Within revTPSS, paramelaconite (Cu4O3) is found to have a lattice constant a of 5.793 Å and a lattice constant c of 9.900 Å. Experiment gives it a = 5.837, c = 9.932 Å (paramelaconite). hexagonal Pr2O3 was studied in optB88-vdW, where its lattice constant a equals 3.896 Å and its lattice constant c equals 6.093 Å. Experimentally, it has a = 3.858, c = 6.012 Å (hexagonal). millerite (NiS) was studied in LAK, where its lattice constant a equals 9.951 Å and its lattice constant c equals 3.218 Å. Experimentally, NiS (R3m) has a = 9.612 Å (millerite). Within optB88-vdW, CePt2 (No. 227) is found to have a lattice constant a of 7.777 Å. Measurements on it find a = 7.723 Å (C15 Cu2Mg type). Within r2SCAN+rVV10, perovskite BaZrS3 (Pnma) is found to have a lattice constant a of 7.098 Å, a lattice constant b of 9.993 Å and a lattice constant c of 7.011 Å. Measurements on BaZrS3 (Pnma) find a = 7.056, b = 9.962, c = 6.996 Å (distorted perovskite (GdFeO3 type), single crystal, 100 K, Pnma setting, single-crystal X-ray diffraction, on the paper's own axes). CsDyCdSe3 (Cmcm) was studied in DFT-PBEsol, where its lattice constant a equals 4.213 Å, its lattice constant b equals 15.854 Å and its lattice constant c equals 10.955 Å. As measured, it has a = 4.242, b = 15.827, c = 11.083 Å (153 K, diffraction, on the paper's own axes). Y3Ga5O12 garnet was studied in BEEF-vdW, where its lattice constant a equals 12.460 Å. As measured, it has a = 12.27 Å (garnet). Within r2SCANh, Sr(NO3)2 (No. 205) is found to have a lattice constant a of 7.758 Å. As measured, it has a = 7.78 Å (293 K). Within RPBE, CaMg2Bi2 (No. 164) is found to have a lattice constant a of 4.844 Å and a lattice constant c of 7.836 Å. Experiment gives it a = 4.73, c = 7.68 Å (diffraction). Within PBE0, columbite MgNb2O6 is found to have a lattice constant a of 14.198 Å, a lattice constant b of 5.708 Å and a lattice constant c of 5.018 Å. As measured, MgNb2O6 (Pbcn) has a = 14.188, b = 5.7, c = 5.033 Å (diffraction, on the paper's own axes). Within PBE+D3, rock-salt TiC (Fm-3m) is found to have a lattice constant a of 4.291 Å. When it is measured, a = 4.327 Å (NaCl type, 298 K). Fe2CoGa (F-43m) was studied in revPBE+D3, where its lattice constant a equals 5.653 Å. Within revPBE+D3, 1T-TiS2 is found to have a lattice constant a of 3.333 Å and a lattice constant c of 5.359 Å. When TiS2 (P-3m1) is measured, a = 3.407, c = 5.695 Å (CdI2 type, single crystal, X-ray diffraction). Within DFT-r2SCAN, Ba3MgTa2O9 (P-3m1) is found to have a lattice constant a of 5.794 Å and a lattice constant c of 7.120 Å. When Ba3MgTa2O9 (P-3m1) is measured, a = 5.774, c = 7.095 Å (hexagonal perovskite, ceramic, 298 K). Nb2CAs MAX phase (P63/mmc) was studied in DFT (LDA), where its lattice constant a equals 3.282 Å and its lattice constant c equals 11.828 Å. In the lab, it shows a = 3.322, c = 11.911 Å (293 K, powder XRD). RuGa2 (Fddd) was studied in MS2, where its lattice constant a equals 4.718 Å, its lattice constant b equals 8.144 Å and its lattice constant c equals 8.664 Å. In experiments on it, a = 8.19, c = 8.712 Å (orthorhombic TiSi2 type, ceramic, powder XRD, on the paper's own axes).